{"formula": "h-lutetium manganite", "sg": "P6_3cm, No. 185", "xc": "r2SCAN meta-GGA", "average volume per atom [Å3/atom]": 11.9, "experiment": "volume = 11.96 Å³/atom (293 K, diffraction)"}